Simulation summary

Compound; Symmetry; experiment; Method; Volume [Å3/atom]
ordered Si0.3Ge0.7; R3m; -; PET-OMat-S (machine-learned potential); 22.7
AgAl; Pmma; AgAl (R-3m): volume = 17.18 Å³/atom (diffraction); GGA-PBEsol; 16.1